Relaxed structures from a DFT study of interstitial C in ZrSiO4 (I41/amd)

They can include metastable forms and reference structures, such as a clean host or a free molecule. Learned potentials proposed many of the starting structures, and made any amorphous part.

A periodic cell (CO168Si42Zr42, charge +3, atomic moments summing to 0.8 μB), relaxed in r2SCAN with forces of up to 0.13 eV/Å left:
253
Lattice="-13.2452 0 5.988 -6.6226 -13.2452 0 3.3113 3.3113 14.9701" pbc="T T T"
O -4.532 -8.313 0.321
Si -3.299 -4.961 0.739
O -6.649 -10.38 1.126
O -9.914 -12.81 1.833
O -3.306 -6.184 1.811
O -3.291 -3.74 1.813
Si -6.748 -11.468 2.243
Si -6.617 -4.95 2.249
Zr -3.339 -1.657 2.246
O -1.128 -1.616 2.598
O -7.835 -8.299 2.664
O -5.402 -8.304 2.653
O -5.404 -1.647 2.682
O -12.056 -11.6 3.328
O -7.833 -4.968 3.324
O -5.393 -4.956 3.315
O -7.839 -11.569 3.356
Zr -10.003 -11.583 3.745
Si -6.616 -8.289 3.737
Zr -9.928 -4.979 3.737
Zr -3.302 -4.946 3.736
Si -6.63 -1.656 3.747
O -3.263 -2.854 4.144
O -9.941 -9.514 4.163
O -9.93 -7.073 4.164
O -3.316 -7.024 4.154
O -9.931 -2.888 4.179
O -3.266 -0.428 4.164
O -13.267 -9.531 4.817
O -6.572 -9.545 4.777
O -13.251 -7.101 4.813
O -6.619 -7.077 4.813
O -6.616 -2.875 4.82
O -6.619 -0.443 4.829
O -0.091 -0.367 4.862
Si -9.933 -8.293 5.236
Zr -13.24 -5.038 5.203
Zr -6.614 -4.973 5.232
Si -3.266 -1.65 5.236
Zr -13.279 -11.608 5.268
Si -9.97 -1.683 5.262
Zr -6.701 -11.562 5.393
O -17.858 -11.492 5.61
O -2.077 -4.937 5.647
O -11.192 -11.608 5.667
O -8.764 -11.574 5.674
O -11.156 -5.002 5.664
O -8.708 -4.988 5.664
O -4.521 -4.943 5.652
O -15.397 -11.722 5.767
O -15.349 -8.32 6.324
O -11.155 -8.302 6.307
O -8.706 -8.31 6.3
O -4.542 -8.251 6.308
O -4.494 -1.655 6.296
O -2.045 -1.673 6.303
O -8.724 -1.638 6.334
O -11.173 -1.786 6.366
Zr -13.34 -1.816 6.576
Si -16.681 -11.524 6.691
Zr -13.244 -8.306 6.737
Zr -6.626 -8.249 6.748
Si -9.931 -5.035 6.722
Si -3.298 -4.949 6.723
Zr -6.554 -1.668 6.716
Si -9.979 -11.601 6.75
O -13.253 -6.219 7.149
O -13.261 -10.395 7.168
O -6.644 -10.365 7.195
O -6.623 -6.177 7.154
O -13.208 -3.778 7.162
O -6.626 -3.742 7.157
O -6.609 0.412 7.18
O -0.006 0.447 7.212
O -19.491 -12.884 7.358
O -10.496 0.302 7.684
O -9.962 -10.385 7.817
O -9.928 -6.23 7.809
O -3.305 -6.172 7.787
O -9.926 -3.813 7.814
O -3.3 -3.734 7.801
O -3.317 0.422 7.809
O -16.608 -10.459 7.878
Si -13.222 -11.608 8.243
Zr -9.941 -8.311 8.235
Zr -3.32 -8.263 8.217
Zr -16.554 -8.249 8.222
Si -13.233 -5.012 8.227
Si -6.62 -4.961 8.233
Zr -9.751 -1.839 8.232
Zr -3.27 -1.658 8.241
C -11.762 0.166 8.23
Si -0.005 1.666 8.284
O -7.776 -1.665 8.648
O -5.361 -1.659 8.649
O -14.476 -8.297 8.661
O -12.035 -8.299 8.656
O -7.851 -8.274 8.654
O -5.418 -8.265 8.651
O -1.186 -1.66 8.658
O -11.892 -1.101 8.775
O -18.58 -11.974 9.105
O -14.458 -11.628 9.301
O -12.017 -11.59 9.32
O -14.45 -4.97 9.296
O -12.006 -5.001 9.288
O -7.845 -4.959 9.301
O -5.401 -4.963 9.3
O -1.23 1.662 9.333
O 1.219 1.668 9.33
Si -13.251 -8.293 9.732
Si -6.634 -8.274 9.729
Zr -3.302 -4.952 9.71
Si -6.554 -1.654 9.742
Si 0.028 -1.657 9.739
Zr -3.306 1.647 9.744
Zr -9.923 -5.029 9.754
Si -13.306 -1.55 9.774
Zr -16.416 -11.49 9.892
O -3.326 -7.041 10.119
O -9.947 -2.864 10.13
O -9.807 -0.416 10.096
O -9.938 -9.512 10.16
O -16.566 -9.441 10.16
O -9.941 -7.082 10.16
O -3.291 -2.868 10.152
O -3.292 -0.434 10.157
O -13.11 -2.834 10.697
O -13.263 -9.511 10.806
O -6.636 -9.491 10.805
O -13.245 -7.064 10.796
O -6.641 -7.054 10.802
O -6.601 -2.877 10.799
O -6.592 -0.43 10.8
O 0.023 -0.435 10.805
Si -9.947 -8.298 11.236
Si -3.332 -8.266 11.168
Si -16.563 -8.22 11.235
Zr -13.233 -4.98 11.204
Zr -6.61 -4.967 11.227
Si -3.294 -1.652 11.229
Si -9.9 -1.619 11.201
Zr -0.004 1.656 11.24
Zr -6.574 1.653 11.263
O -17.774 -11.583 11.63
O -11.144 -4.977 11.638
O -8.711 -4.976 11.646
O -2.081 -4.957 11.64
O -4.525 -4.94 11.636
O 2.083 1.688 11.649
O -15.31 -11.562 11.719
O -4.519 1.658 11.661
O -2.089 1.662 11.665
O -15.342 -8.253 12.297
O -11.164 -8.286 12.305
O -8.727 -8.282 12.307
O -4.544 -8.258 12.261
O -8.696 -1.657 12.286
O -4.518 -1.651 12.298
O -2.078 -1.65 12.303
O -11.14 -1.587 12.252
Zr -13.251 -8.279 12.73
Zr -6.662 -8.28 12.71
Si -9.93 -4.969 12.722
Si -3.305 -4.924 12.701
Zr -6.606 -1.661 12.73
Zr 0.009 -1.664 12.721
Si -3.303 1.667 12.738
Si -16.576 -11.581 12.751
Zr -13.208 -1.656 12.752
O -13.242 -6.178 13.127
O -6.62 -3.755 13.145
O -13.227 -3.742 13.108
O -13.226 -10.372 13.158
O -6.643 -10.364 13.15
O -6.603 -6.201 13.155
O -6.607 0.434 13.154
O -0.016 0.435 13.15
O -16.595 -10.357 13.799
O -9.938 -10.361 13.809
O -9.93 -6.186 13.798
O -3.329 -6.147 13.773
O -9.936 -3.739 13.778
O -3.298 -3.723 13.795
O -9.951 0.439 13.803
O -3.313 0.447 13.805
Zr -3.348 -8.204 14.06
Zr -9.946 -8.274 14.233
Si -13.238 -4.958 14.2
Si -6.62 -4.973 14.219
Zr -9.909 -1.657 14.213
Zr -3.301 -1.626 14.217
Si -6.625 1.653 14.23
Si -0.053 1.658 14.211
O -14.473 -8.285 14.64
O -12.032 -8.278 14.645
O -7.833 -8.28 14.646
O -12.007 -1.663 14.636
O -7.829 -1.657 14.642
O -5.391 -1.66 14.647
O -1.21 -1.653 14.645
O -5.36 -8.333 14.683
O -14.457 -4.954 15.273
O -12.023 -4.958 15.277
O -7.838 -4.973 15.294
O -5.397 -4.967 15.291
O -7.85 1.654 15.293
O -5.414 1.651 15.311
O -1.248 1.664 15.306
O 1.168 1.662 15.287
Si -13.255 -8.286 15.711
Si -6.62 -8.287 15.718
Zr -9.936 -4.969 15.711
Zr -3.32 -4.902 15.704
Si -6.612 -1.658 15.718
Zr -9.937 1.655 15.718
Zr -3.337 1.664 15.724
O -16.574 -9.494 16.115
O -9.919 -2.883 16.126
O -3.299 -2.861 16.147
O -9.928 -0.438 16.146
O -3.309 -0.423 16.148
O -9.957 -9.497 16.158
O -9.955 -7.063 16.155
O -13.25 -9.501 16.798
O -13.251 -7.069 16.787
O -6.61 -7.07 16.793
O -13.23 -2.878 16.794
O -6.608 -2.88 16.79
O -6.622 -0.442 16.797
Si -9.969 -8.28 17.227
Zr -13.238 -4.968 17.198
Zr -6.628 -4.967 17.211
Si -9.926 -1.669 17.204
Zr -6.631 1.64 17.222
O -11.155 -4.984 17.63
O -8.714 -4.993 17.642
O -8.718 1.672 17.635
O -4.542 1.665 17.658
O -15.36 -8.268 18.232
O -11.176 -8.292 18.325
O -11.143 -1.692 18.281
O -8.709 -1.688 18.284
Zr -13.265 -8.296 18.677
Si -9.941 -5.005 18.704
Si -9.942 1.669 18.689
O -13.227 -6.218 19.139
O -13.241 -3.763 19.14
O -6.694 2.869 19.181
O -9.959 0.396 19.716
O -9.941 2.867 19.807
Si -13.244 -4.989 20.201
O -12.007 -1.652 20.632

A periodic cell (CO64Si16Zr16, charge +4), relaxed in r2SCAN with forces of up to 0.49 eV/Å left:
97
Lattice="6.6226 -6.6226 5.988 6.6226 6.6226 5.988 -6.6226 -6.6226 5.988" pbc="T T T"
O -1.226 -1.725 2.726
O 1.194 -1.679 2.713
Si -0.009 -1.709 3.801
Zr 3.215 1.668 3.754
O 3.247 -2.903 4.163
O 3.32 -0.44 4.156
O 0.004 -0.443 4.823
O -0.009 -2.906 4.925
Zr -0.206 -5.052 5.066
Si 3.304 -1.67 5.222
O -2.159 -4.89 5.629
O 4.338 -4.937 5.582
O 4.552 1.664 5.639
O -4.599 -4.987 5.67
O 2.085 1.626 5.665
O 2.083 -1.685 6.306
O 4.515 -1.663 6.303
O 1.745 -4.909 6.383
Si -3.369 -4.951 6.735
Zr 6.583 -1.664 6.722
Zr 0.039 -1.511 6.665
Si 3.33 1.672 6.719
Si 3.369 -4.938 6.847
Zr 6.57 5.035 6.895
O -0.255 -6.129 7.091
O 6.556 -3.739 7.144
O 6.662 0.446 7.14
O 6.654 2.892 7.051
O 6.549 -6.153 7.193
O -3.324 -6.161 7.818
Si 0.774 -5.128 7.758
O -3.396 -3.722 7.797
O 0.073 -3.574 7.787
O 3.34 0.459 7.796
O 3.267 2.893 7.793
O 3.479 -6.193 7.851
O 3.407 -3.717 7.892
Zr -3.331 -8.257 8.224
Si 6.598 -4.928 8.249
Zr 3.337 -1.606 8.239
Si 6.648 1.702 8.174
Zr 3.283 -8.281 8.261
O -1.255 -8.329 8.638
O 1.185 -8.212 8.644
O 7.787 -1.672 8.629
O 5.378 -1.646 8.645
O 1.198 -1.265 8.573
O -1.215 -2.055 8.811
C -0.655 -3.417 8.987
O 1.314 -5.289 9.237
O 5.387 1.695 9.22
O 7.821 -4.932 9.308
O -1.318 -4.491 9.293
O 7.822 1.685 9.33
O 5.426 -4.924 9.359
Zr 9.973 1.673 9.61
Si -0.037 -8.292 9.702
Si 6.585 -1.676 9.714
Si 0.143 -1.473 9.721
Zr 3.238 1.679 9.695
Zr 3.385 -4.968 9.782
O 0.182 -3.094 10.149
O 3.197 -2.84 10.146
O 9.918 -0.41 10.139
O 3.272 -9.495 10.167
O 3.375 -7.064 10.191
O 9.819 -2.851 10.168
O 3.303 -0.399 10.164
O -0.01 -9.5 10.789
O -0.109 -7.07 10.779
O 6.601 -2.857 10.816
O 6.599 -0.435 10.754
O -0.096 -0.488 10.902
Zr -0.032 -11.544 11.249
Zr 0.032 -5.102 11.229
Zr 6.62 -4.922 11.228
Si 3.248 -1.631 11.23
Si 9.906 -1.627 11.239
Si 3.325 -8.283 11.256
O 2.081 -4.975 11.631
O 4.53 -4.919 11.653
O 2.067 -8.25 12.294
O 11.163 -1.716 12.281
O 1.989 -1.643 12.272
O 4.472 -1.649 12.296
O 8.692 -1.539 12.321
O 4.535 -8.308 12.369
Si 3.302 -4.959 12.703
Zr 6.573 -1.658 12.713
O 6.501 -6.147 13.137
O 6.647 -3.721 13.145
O 3.325 -6.186 13.771
O 3.287 -3.744 13.777
Zr 3.169 -8.286 14.225
Si 6.61 -4.928 14.213
O 5.401 -4.965 15.295
O 7.802 -4.99 15.304

A periodic cell (CO64Si16Zr16, charge +4), relaxed in r2SCAN with forces of up to 0.26 eV/Å left:
97
Lattice="6.6226 -6.6226 5.988 6.6226 6.6226 5.988 -6.6226 -6.6226 5.988" pbc="T T T"
O -1.205 -1.655 2.64
O 1.229 -1.631 2.649
Si 0.008 -1.659 3.716
Zr 3.41 1.65 3.735
O 3.339 -2.893 4.176
O 3.323 -0.448 4.179
O -0.011 -2.888 4.785
O 0.034 -0.451 4.814
Zr -0.032 -4.938 5.23
Si 3.344 -1.672 5.25
O -2.28 -5 5.549
O 2.052 1.612 5.532
O 4.467 -5.007 5.642
O 4.515 1.66 5.634
O 2.03 -4.974 5.673
O 2.107 -1.703 6.314
O 4.565 -1.667 6.344
O -4.829 -4.922 6.367
Zr 6.697 -1.552 6.613
Si 3.254 1.628 6.649
Si 3.256 -4.998 6.744
Zr 0.018 -1.698 6.733
Zr 6.644 4.944 6.731
Si -3.2 -4.962 6.844
O 6.711 -6.1 7.138
O -0.064 -3.76 7.129
O 6.654 2.878 7.146
O -0.064 -6.167 7.156
O 6.556 -3.828 7.197
O 6.559 0.433 7.153
C 7.488 -5.092 7.416
O 3.279 0.409 7.737
O 3.252 2.845 7.732
O 3.259 -6.214 7.809
O 3.354 -3.777 7.811
O -3.156 -6.203 7.862
O -3.071 -3.727 7.85
Zr 3.33 -8.287 8.208
Si -0.007 -4.95 8.23
Zr 3.248 -1.707 8.218
Si 6.625 1.664 8.211
Zr -3.306 -8.309 8.251
O 1.23 -1.695 8.648
O 7.891 -1.488 8.558
O -1.203 -8.298 8.671
O 1.23 -8.279 8.656
O 7.831 -4.826 8.708
O 5.552 -2.124 8.679
O -1.185 -1.636 8.651
Si 6.249 -3.769 8.846
O -1.184 -4.959 9.347
O 1.216 -4.936 9.283
O 5.401 1.642 9.272
O 7.802 1.609 9.322
O 5.355 -4.937 9.429
Zr 3.361 1.635 9.555
Si 0.02 -8.289 9.73
Si 0.018 -1.653 9.73
Si 6.796 -1.578 9.711
Zr 9.862 1.648 9.717
Zr 3.244 -5.021 9.755
O 3.309 -9.561 10.121
O 3.334 -7.101 10.143
O 9.907 -2.876 10.133
O 3.361 -0.458 10.096
O 3.306 -2.898 10.15
O 9.94 -0.435 10.152
O 6.88 -3.131 10.34
O 0.011 -9.504 10.814
O 0.039 -7.054 10.785
O 0.016 -2.856 10.817
O 6.566 -0.512 10.836
O 0.009 -0.417 10.787
Zr -0.212 -11.61 11.091
Si 3.351 -8.335 11.196
Zr -0.007 -4.931 11.209
Si 3.345 -1.665 11.214
Si 9.929 -1.662 11.218
Zr 6.535 -5.126 11.373
O 2.065 -5.01 11.648
O 4.51 -4.979 11.725
O 2.128 -8.373 12.27
O 4.569 -8.272 12.272
O 4.589 -1.738 12.268
O 8.668 -1.679 12.254
O 2.127 -1.583 12.292
O 11.151 -1.648 12.294
Si 3.259 -4.973 12.748
Zr 6.625 -1.601 12.838
O 6.663 -3.753 13.106
O 6.661 -6.204 13.199
O 3.278 -6.191 13.81
O 3.225 -3.751 13.809
Zr 3.4 -8.255 14.211
Si 6.653 -4.941 14.226
O 5.379 -4.937 15.241
O 7.831 -4.955 15.365

A periodic cell (CO64Si16Zr16), relaxed in r2SCAN with forces of up to 0.25 eV/Å left:
97
Lattice="6.6226 -6.6226 5.988 6.6226 6.6226 5.988 -6.6226 -6.6226 5.988" pbc="T T T"
O -1.237 -1.718 2.686
O 1.211 -1.63 2.671
Si -0.01 -1.675 3.743
Zr 3.41 1.645 3.877
O 3.275 -2.899 4.174
O 3.274 -0.46 4.229
O -0.009 -2.9 4.816
O 0.002 -0.465 4.816
Zr -0.035 -4.975 5.25
Si 3.28 -1.69 5.267
O -2.166 -4.987 5.644
O 4.376 -4.966 5.601
O 2.002 -4.975 5.704
O 2.111 1.647 5.694
O 4.561 1.652 5.728
O 2.069 -1.711 6.34
O 4.501 -1.656 6.327
C -4.732 -4.978 6.749
Zr -0.016 -1.657 6.741
Zr 6.588 -1.679 6.73
Zr 6.595 4.978 6.737
Si 3.236 -4.968 6.754
Si 3.315 1.65 6.769
Si -2.96 -5.019 7.032
O 6.393 -6.246 7.122
O 6.387 -3.699 7.123
O -0.037 -6.184 7.195
O -0.04 -3.76 7.19
O 6.634 0.429 7.167
O 6.638 2.871 7.17
O 3.326 -6.19 7.81
O 3.322 -3.749 7.813
O 3.298 0.427 7.827
O 3.297 2.877 7.823
O -2.861 -6.26 8.029
O -2.935 -3.725 7.987
Si 6.862 -4.972 8.064
Zr 3.307 -8.272 8.247
Si 6.584 1.648 8.231
Zr -3.3 -8.306 8.274
Si 0.063 -4.969 8.278
Zr 3.301 -1.664 8.253
O -1.217 -8.339 8.661
O 1.221 -8.277 8.665
O 1.215 -1.668 8.66
O 7.83 -1.696 8.653
O -1.224 -1.618 8.675
O 5.378 -1.601 8.681
O 1.32 -4.97 9.293
O 5.553 -4.97 9.26
O 7.948 -4.981 9.325
O 7.795 1.647 9.316
O 5.361 1.65 9.298
O -1.099 -4.952 9.424
Si -0.003 -8.283 9.728
Zr 3.449 -4.967 9.711
Si 0.002 -1.657 9.732
Si 6.612 -1.65 9.731
Zr 9.838 1.645 9.697
Zr 3.264 1.663 9.693
O 3.286 -9.518 10.165
O 3.32 -7.071 10.171
O 3.312 -2.857 10.17
O 9.903 -2.869 10.205
O 3.253 -0.4 10.188
O 9.897 -0.43 10.158
O -0.061 -9.511 10.774
O 0.018 -7.073 10.811
O 0.028 -2.861 10.822
O 6.631 -2.862 10.802
O -0.019 -0.42 10.777
O 6.618 -0.427 10.805
Zr -0.281 -11.593 11.103
Zr 6.655 -4.975 11.141
Si 3.302 -8.299 11.239
Zr 0.077 -4.971 11.243
Si 3.3 -1.634 11.244
Si 9.907 -1.64 11.249
O 1.757 -11.427 11.477
O 2.134 -4.97 11.632
O 4.566 -4.97 11.637
O 2.09 -8.372 12.323
O 4.523 -8.29 12.306
O 4.527 -1.659 12.301
O 11.133 -1.663 12.305
O 2.098 -1.563 12.341
O 8.697 -1.619 12.324
Si 3.34 -4.977 12.705
Zr 6.61 -1.668 12.729
O 6.596 -6.202 13.107
O 6.607 -3.747 13.11
O 3.29 -6.198 13.776
O 3.293 -3.759 13.781
Zr 3.317 -8.281 14.25
Si 6.588 -4.976 14.155
O 5.327 -4.977 15.209
O 7.792 -4.984 15.224

A periodic cell (CO64Si16Zr16, charge +1, atomic moments summing to 0.7 μB), relaxed in r2SCAN with forces of up to 0.21 eV/Å left:
97
Lattice="6.6226 -6.6226 5.988 6.6226 6.6226 5.988 -6.6226 -6.6226 5.988" pbc="T T T"
O -1.231 -1.67 2.68
O 1.206 -1.656 2.662
Si -0.004 -1.659 3.739
Zr 3.337 1.658 3.749
O 3.263 -2.925 4.185
O 3.282 -0.46 4.178
O -0.016 -2.898 4.793
O 0.03 -0.455 4.829
Zr -0.282 -4.961 5.128
Si 3.298 -1.688 5.244
O 1.845 -5.263 5.379
O -2.221 -4.968 5.632
O 4.507 -4.937 5.609
O 2.099 1.668 5.646
O -4.605 -4.948 5.684
O 4.529 1.66 5.654
O 2.097 -1.771 6.343
O 4.527 -1.646 6.3
C 2.01 -4.877 6.518
Zr -0.02 -1.645 6.733
Zr 6.61 -1.634 6.732
Si 3.309 1.674 6.721
Zr 6.606 4.979 6.73
Si -3.395 -4.961 6.758
Si 3.762 -4.873 7.007
O -0.087 -6.176 7.135
O -0.132 -3.73 7.129
O 6.595 0.453 7.115
O 6.566 2.896 7.112
O 6.58 -6.165 7.165
O 6.57 -3.743 7.183
O -3.33 -6.179 7.818
O -3.32 -3.742 7.815
O 3.273 0.457 7.793
O 3.28 2.896 7.789
O 3.587 -6.174 7.92
O 3.761 -3.658 8.016
Zr -3.331 -8.262 8.241
Zr 3.312 -8.273 8.244
Si 0.008 -4.951 8.203
Si 6.582 1.676 8.173
Si 6.656 -4.963 8.257
Zr 3.321 -1.604 8.268
O 1.209 -8.251 8.64
O 1.213 -1.66 8.648
O -1.23 -1.625 8.648
O -1.238 -8.29 8.663
O 5.402 -1.569 8.652
O 7.839 -1.64 8.659
O 1.267 -4.93 9.239
O 5.329 1.667 9.236
O 7.802 1.698 9.215
O -1.196 -4.964 9.308
O 7.89 -4.954 9.297
O 5.477 -5.009 9.384
Zr 9.936 1.645 9.611
Si -0.007 -8.269 9.721
Si -0.009 -1.638 9.72
Si 6.613 -1.635 9.721
Zr 3.222 1.677 9.699
Zr 3.356 -4.945 9.83
O 3.285 -9.496 10.148
O 9.944 -0.417 10.13
O 3.277 -7.054 10.18
O 9.928 -2.86 10.162
O 3.268 -2.841 10.206
O 3.278 -0.398 10.16
O -0.008 -9.492 10.794
O 0.011 -7.047 10.786
O -0.006 -2.856 10.788
O 6.618 -2.854 10.795
O -0.013 -0.413 10.789
O 6.562 -0.412 10.785
Zr -0.004 -11.575 11.206
Si 3.289 -8.281 11.233
Zr -0.005 -4.952 11.189
Zr 6.653 -4.962 11.222
Si 3.282 -1.611 11.248
Si 9.928 -1.627 11.221
O 2.081 -4.949 11.649
O 4.536 -4.957 11.67
O 2.076 -8.299 12.309
O 4.519 -8.282 12.291
O 2.069 -1.601 12.319
O 4.508 -1.618 12.309
O 8.708 -1.564 12.297
O 11.142 -1.634 12.297
Si 3.298 -4.954 12.713
Zr 6.598 -1.641 12.713
O 6.631 -6.177 13.136
O 6.625 -3.731 13.132
O 3.299 -6.182 13.768
O 3.308 -3.733 13.775
Zr 3.303 -8.288 14.216
Si 6.602 -4.952 14.193
O 5.381 -4.957 15.257
O 7.806 -4.948 15.282

A periodic cell (CO64Si16Zr16, charge +4), relaxed in HSE06 with forces of up to 0.12 eV/Å left:
97
Lattice="6.6226 -6.6226 5.988 6.6226 6.6226 5.988 -6.6226 -6.6226 5.988" pbc="T T T"
O 0.375 0.372 1.377
C 1.472 0.182 2.243
O -1.094 -1.635 2.584
O 1.35 -1.082 2.784
O 1.284 1.278 3.109
Si -0.061 -1.548 3.799
Zr 3.466 1.726 3.886
O 3.316 -2.855 4.144
O 3.44 -0.405 4.124
O 0.113 -2.826 4.736
O -0.107 -0.37 4.872
Zr 0.008 -4.976 5.24
Si 3.339 -1.615 5.225
O -4.599 -4.86 5.604
O 2.097 1.656 5.629
O -2.141 -5.082 5.738
O 2.12 -4.975 5.651
O 4.586 -5.034 5.711
O 4.548 1.708 5.703
O 4.543 -1.65 6.314
O 2.103 -1.594 6.282
Zr 6.551 4.813 6.588
Si 3.324 -4.975 6.745
Si -3.419 -4.908 6.675
Zr 6.619 -1.606 6.733
Zr 0.019 -1.658 6.758
Si 3.287 1.664 6.755
O 0.029 -6.179 7.138
O -0.008 -3.751 7.119
O 6.583 -3.763 7.111
O 6.604 0.45 7.157
O 6.674 2.872 7.186
O -3.887 -6.32 7.688
O 3.34 -6.183 7.835
O 3.318 -3.753 7.811
O 3.307 0.449 7.825
O 3.297 2.882 7.816
O -3.333 -3.875 7.891
Zr -3.133 -8.457 8.232
Si 0.014 -4.959 8.204
Si 6.495 -4.84 8.232
Zr 3.312 -1.66 8.231
Zr 3.316 -8.28 8.254
Si 6.613 1.641 8.259
O 1.252 -8.26 8.646
O -1.162 -8.244 8.625
O 1.205 -1.654 8.639
O 7.837 -1.686 8.627
O -1.227 -1.643 8.648
O 5.408 -1.662 8.652
O -1.218 -5.02 9.277
O 1.205 -4.949 9.306
O 7.833 1.625 9.325
O 5.405 1.662 9.345
O 5.417 -4.929 9.354
Si 0.049 -8.244 9.721
Zr 3.259 -4.965 9.727
Si 6.63 -1.67 9.718
Si -0.01 -1.632 9.71
Zr 3.31 1.637 9.706
Zr 9.901 1.608 9.758
O 3.373 -9.507 10.134
O 3.307 -2.889 10.149
O 9.923 -0.445 10.138
O 3.354 -7.073 10.157
O 9.924 -2.867 10.164
O 3.248 -0.448 10.18
O -0.012 -9.466 10.778
O 0.027 -7.041 10.805
O -0.055 -2.894 10.761
O 6.688 -2.93 10.753
O 6.629 -0.466 10.812
O -0.001 -0.442 10.835
Zr -0.024 -11.505 11.081
Si 3.332 -8.301 11.226
Zr 0.034 -5.003 11.224
Si 3.27 -1.685 11.237
Si 9.915 -1.638 11.226
Zr 6.536 -4.945 11.371
O 2.073 -4.994 11.647
O 4.496 -4.958 11.673
O 2.105 -8.323 12.295
O 4.538 -8.34 12.317
O 2.059 -1.787 12.338
O 4.509 -1.661 12.318
O 8.722 -1.646 12.313
O 11.144 -1.646 12.288
Si 3.275 -5.017 12.731
Zr 6.67 -1.622 12.696
O 6.583 -3.727 13.147
O 6.594 -6.163 13.166
O 3.29 -6.22 13.806
O 3.276 -3.807 13.827
Zr 3.313 -8.286 14.198
Si 6.598 -4.943 14.219
O 5.381 -4.929 15.292
O 7.817 -4.94 15.274

A periodic cell (CO64Si16Zr16, charge +3, net moment 1 μB), relaxed in HSE06 with forces of up to 0.18 eV/Å left:
97
Lattice="6.6226 -6.6226 5.988 6.6226 6.6226 5.988 -6.6226 -6.6226 5.988" pbc="T T T"
C 1.448 0.161 2.183
O -1.112 -1.644 2.59
O 1.317 -1.1 2.739
O 1.298 1.25 3.058
Si -0.062 -1.549 3.789
Zr 3.458 1.755 3.916
O 3.423 -0.464 4.079
O 3.312 -2.878 4.16
O 0.115 -2.823 4.735
O -0.095 -0.369 4.862
Zr 0.003 -4.973 5.247
Si 3.34 -1.624 5.222
O -4.597 -4.847 5.593
O -2.146 -5.093 5.742
O 2.113 -4.972 5.667
O 4.584 -5.02 5.712
O 2.072 1.638 5.678
O 4.592 1.634 5.779
O 2.106 -1.595 6.286
O 4.543 -1.649 6.314
Zr 6.55 4.803 6.587
Si 3.327 -4.972 6.748
Si -3.426 -4.92 6.69
Zr 6.625 -1.604 6.737
Zr 0.018 -1.653 6.755
Si 3.297 1.651 6.766
O 0.023 -6.176 7.146
O 6.586 -3.763 7.109
O 0.001 -3.748 7.118
O 6.636 0.436 7.176
O 6.668 2.866 7.196
O 6.944 -6.262 7.337
O -3.957 -6.38 7.569
O 3.364 -6.182 7.836
O 3.329 -3.75 7.813
O 3.299 2.879 7.822
O -3.359 -3.84 7.853
O 3.291 0.443 7.852
Zr 3.319 -8.284 8.25
Si 0.029 -4.952 8.214
Si 6.503 -4.847 8.228
Zr 3.315 -1.658 8.238
Zr -3.13 -8.431 8.254
Si 6.613 1.634 8.264
O -1.149 -8.259 8.627
O 1.258 -8.257 8.648
O 1.21 -1.663 8.641
O 7.83 -1.681 8.628
O -1.222 -1.633 8.639
O 5.405 -1.657 8.658
O -1.164 -4.982 9.311
O 1.243 -4.955 9.29
O 7.827 1.639 9.336
O 5.402 1.656 9.347
O 5.44 -4.914 9.368
Si 0.057 -8.247 9.724
Zr 3.273 -4.965 9.737
Si 6.628 -1.661 9.722
Si -0.011 -1.635 9.706
Zr 3.305 1.634 9.722
Zr 9.898 1.623 9.75
O 3.372 -9.507 10.137
O 3.332 -2.889 10.147
O 9.911 -2.785 10.12
O 3.365 -7.074 10.155
O 3.237 -0.453 10.192
O 9.926 -0.397 10.156
O -0.007 -9.468 10.78
O 0.035 -7.049 10.808
O -0.062 -2.893 10.756
O 6.683 -2.909 10.771
O 6.631 -0.455 10.812
O -0.003 -0.443 10.825
Zr -0.02 -11.513 11.088
Si 3.335 -8.3 11.226
Zr 0.017 -5.002 11.221
Si 3.267 -1.694 11.244
Si 9.91 -1.607 11.221
Zr 6.561 -4.941 11.373
O 2.078 -4.987 11.644
O 4.503 -4.957 11.681
O 2.104 -8.31 12.288
O 4.547 -8.335 12.307
O 2.04 -1.841 12.312
O 4.503 -1.644 12.325
O 8.72 -1.632 12.315
O 11.136 -1.643 12.289
Si 3.275 -5.007 12.734
Zr 6.665 -1.621 12.698
O 6.584 -6.168 13.173
O 6.583 -3.724 13.155
O 3.285 -6.212 13.807
O 3.278 -3.796 13.831
Zr 3.31 -8.292 14.204
Si 6.595 -4.944 14.221
O 5.382 -4.925 15.295
O 7.816 -4.942 15.271
